[rev-vdW-DF2] orthorhombic magnesium tin zinc oxide MgSn₂ZnO₄ (Pmm2, #25): lattice parameter a = 5.519 angstrom, lattice parameter b = 5.536 angstrom, lattice constant c = 4.777 angstrom, mass density = 4.450 g/cm^3, average distance from each atom to its closest neighbor = 2.061 angstrom
[HSEsol] cubic CSe₂ (Pa3̄, #205), at 2 GPa: me* = 1.28 m_0
[PET-OMat-S (machine-learned potential)] hexagonal vanadium indium aluminum carbide V₄InAlC₂ (P6̄m2, #187): softest optical mode frequency at q = 0 (negative if unstable) = 88.16 cm⁻¹
[mBEEF] tetragonal Ti₂MnRh₂CuGa₂ (P4̄m2, #115): atomic volume = 13.3 Å3/atom
[r2SCAN+SOC] Zr2RuGe2 (P4/mbm), -0.5% uniaxial strain along [110]: atomic volume = 17.4 Å3/atom
[r2SCAN+D4] Lu2CCl2 (R-3m): me* = 0.51 m_0
[PBEsol] trigonal Sn₃Zn₃Se₅Te (P3m1, #156): mass density = 6.531 g/cm^3, average distance from each atom to its closest neighbor = 2.758 angstrom, lattice parameter a = 3.984 angstrom, lattice constant c = 19.88 angstrom, average of the 6 shortest interatomic distances from the Zn site = 2.720 angstrom
[PBE0-1/3] Cs4Mg2Cd2Sb3As (Fmm2), at 0.5 GPa: calculated direct gap Eg,dir = 2.042 eV
[PBEsol+DMFT] orthorhombic intermetallic Fe₅Co₆Ga (Immm, #71): maximum long-time d-shell magnetic moment in the paramagnetic phase = 2.429 Bohr magnetons, largest instantaneous d-electron local moment = 2.684 Bohr magnetons
[HSE06] Ru2Co8Ni (C2/m) (remark: doubtful: it includes the strain energy of another functional's geometry): ΔEf = -0.08 eV atom⁻¹
[r2SCAN] RhAgCuAl5 (P3m1): ΔEf = -0.33 eV atom⁻¹
[PET-OMat-S (machine-learned potential)] monoclinic iron nickel telluride FeNi₂Te₄ (C2/m, #12), +1% biaxial strain in the (100) plane: atomic volume = 20.4 Å3/atom
[PBEsol0] monoclinic strontium calcium iron nitride SrCaFeN₂ (C2/m, #12), -2.25% uniaxial strain along [100]: calculated Eg = 2.81 eV
[r2SCAN] orthorhombic palladium arsenide Pd₂As (Cmc2₁, #36), -3.6% biaxial strain in the (001) plane: atomic volume = 15.3 Å3/atom; vs expt.: unstrained Pd2As (Cmc21): volume = 14.98 Å³/atom (diffraction)
[PBEsol] orthorhombic barium lutetium copper sulfide BaLuCuS₃ (Cmcm, #63): calculated direct gap Eg,dir = 1.229 eV
[optB88-vdW] orthorhombic yttrium copper arsenide Y₃Cu₄As₄ (Immm, #71) (remark: doubtful: it includes the strain energy of another functional's geometry): ΔEf = -0.71 eV atom⁻¹